Calculated properties

* Sr2Sc2O5 (P4/mmm): HSE06 calculated direct band gap 3.489 eV
* Al3B2As5 (I-4m2): PBEsol calculated direct band gap 0.419 eV
* ordered Zn0.5Cd0.5S0.5Se0.5 (Cm), (001)-plane biaxial strain: +1%, cell clamped out of plane: r²SCAN calculated direct band gap 1.536 eV [lab value: Zn0.5Cd0.5S0.5Se0.5 (wurtzite, P63mc): band gap = 2.45 eV (film, 300 K, optical transmission)]
* ScGaAlN3 (Imm2), +0.75% uniaxial strain along [010]: revPBE0 calculated direct band gap 4.145 eV